Computed values

When Ti2NbVO8 in Cmm2 is calculated with SevenNet-l3i5 (machine-learned potential), the volume is 11.2 A^3/atom.
We ran LDA on NaLiSrGeS4 in I-4 and found that its volume is 20.9 A^3/atom.
We ran MACE-MPA-0 (machine-learned potential) on NiCoFe2 in P4/mmm and found that its volume is 11.7 A^3/atom.
We ran RPBE on SnWO5 in Pmc21 and found that its volume is 13.9 A^3/atom.
We ran PBEsol on aluminium nitride in Fm-3m and found that its volume is 8.3 A^3/atom. In the lab, AlN (P63mc) shows a volume of 10.43 Å³/atom (diffraction).
We ran PBE on PdK2C2 in P-3m1 and found that its volume is 24.4 A^3/atom.
We ran AM05 on beta-AlGaO3 and found that its volume is 10.0 A^3/atom.
We ran MACE-MPA-0 (machine-learned potential) on YAlO3 in Pnma and found that its volume is 10.5 A^3/atom. Measurements on YAlO3 (P63/mmc) find a volume of 12.34 Å³/atom (diffraction).
We ran PBEsol on Ga5InLaLi in P4/mmm and found that its volume is 19.7 A^3/atom.
We ran PBEsol on LiZr in P4/nmm and found that its volume is 20.9 A^3/atom.
We ran r2SCAN on NiMn in R-3m (remark: doubtful) and found that its volume is 10.4 A^3/atom. When NiMn (P4/mmm) is measured, the volume is 11.89 Å³/atom (diffraction).
When CuPt-ordered In0.5Ga0.5Sb is calculated with PBE, the volume is 33.3 A^3/atom.
We ran PBE+D3(BJ) on Sn3HfSe3S5 in Cm and found that its volume is 23.5 A^3/atom.
When zinc tin trioxide in C2/m is calculated with PBE, the volume is 14.2 A^3/atom.
When ordered Sr0.5Ca0.5TiO3 in I-42m is calculated with PBEsol, the volume is 11.4 A^3/atom.
We ran PBE on Zn2MgO3 in Cm and found that its volume is 12.3 A^3/atom.